As measured, ZnFe2O4 (Fd-3m) has a smallest direct gap of 2.33 eV (spinel, ceramic, optical, partially inverted spinel, diffuse reflectance). spinel ZnFe2O4 (space group Fd-3m) (on the r2SCAN+U structure) was studied in B3LYP, where its calculated smallest valence-to-conduction band separation at the same k-point equals 2.77 eV.

When ZnSe (F-43m) is measured, the shear modulus is 29 GPa (polycrystal, 298 K), the Young's modulus is 69 GPa, the Poisson's ratio is 0.28 (sphalerite, CVD material), the C11 is 80.96 GPa (cubic, single crystal, 298 K) and the C12 is 50.2 GPa (cubic, single crystal, 298 K). Within vdW-DF-cx, ZnSe is found to have an effective isotropic shear modulus μ of 27.3 GPa, a tensile modulus (isotropic) of 71.5 GPa, an isotropic transverse contraction ratio of 0.308, an elastic stiffness c11 of 84.4 GPa, an elastic stiffness c12 of 51.0 GPa and an elastic stiffness c13 of 51.0 GPa.

In experiments on ZrRu (Pm-3m), the formation enthalpy is -137 kJ/mol, or -0.712 eV/atom (calorimetry). B2 ZrRu was studied in PBE, where its heat of formation equals -0.65 eV per atom.

Experiment gives GaAs (F-43m) a bulk modulus of 75 GPa (cubic). GaAs was studied in r2SCAN, Reuss's bound at 300 K, where its compression modulus equals 70 GPa.

In experiments on LiIO3 (P63), the static permittivity is 6.6 (for longitudinal-wave transducer element). hexagonal LiIO3 was studied in PBE, where its total (electronic + ionic) dielectric constant equals 8.3.

monoclinic Ba2CuTeO6 (space group C2/m) was studied in LDA (remark: without LO-TO splitting), where its highest phonon wavenumber at q = 0 (without LO–TO splitting) equals 670 cm^-1.

Ba6Ge25 clathrate was studied in B3LYP, where its volume per atom equals 27.6 A^3/atom.

When ThOS (P4/nmm) is measured, the band gap is 2.22 eV (single crystal, single-crystal optical absorption). Within B3LYP, ThOS (space group P4/nmm) is found to have a calculated smallest valence-to-conduction band separation at the same k-point of 2.66 eV.

C15 TaCo2 (space group Fd-3m) was studied in MS2 (remark: in its own antiferromagnetic order), where its net magnetic moment μ equals 0.00 μ_B/atom.

Experimentally, LaCuOSe (P4/nmm) has a band gap of 2.8 eV (direct). Within an optimally tuned hybrid with spin-orbit coupling, tetragonal LaCuOSe (space group P4/nmm) (r²SCAN-relaxed geometry) is found to have a calculated band-gap energy of 2.99 eV.

In the lab, Ba(IO3)2·H2O (C2/c) shows a volume of 14.91 Å³/atom (diffraction). Within BLYP, monoclinic Ba(IO3)2·H2O (space group C2/c) is found to have a volume per atom of 17.0 A^3/atom.

Within r2SCAN+rVV10, monoclinic Na2ZnGe2S6 (space group Cc) is found to have a cohesive energy E_coh of 3.62 eV per atom.

In experiments on BaS (Fm-3m), the formation enthalpy is -465 kJ/mol (293 K). Within r2SCAN+rVV10, B1 BaS is found to have a heat of formation of -2.45 eV per atom.

When Ag2GeS3 (Cmc21) is measured, the volume is 22.06 Å³/atom (diffraction). Within vdW-DF2, orthorhombic Ag2GeS3 (space group Cmc2_1) is found to have a volume per atom of 25.4 A^3/atom.

monoclinic Eu2W3O12 (space group C2/c) was studied in RPBE, where its cell parameter a equals 7.949 Å, its lattice parameter b equals 11.961 Å, its cell parameter along the c axis equals 11.811 Å and its angle β between lattice vectors a and c equals 110.25 deg.

Experiment gives Bi12TiO20 (I23) a = 10.176 Å (γ, bcc sillenite). Bi12TiO20 (space group I23) was studied in BLYP, where its cell parameter a equals 10.569 Å.